Calculated properties

At the DFT (PBEsol) level, wurtzite MgTe shows a bulk modulus of 36 GPa.
At the MACE-MPA-0+D3(BJ) (machine-learned potential) level, β-Si₃N₄ (+2.4% biaxial strain in the (0001) plane) (remark: without LO-TO splitting) shows a highest zone-center phonon frequency of 944 cm⁻¹. Experimentally, unstrained Si3N4 (P63/m) has a highest zone-centre phonon of 1047 cm⁻¹ (Raman).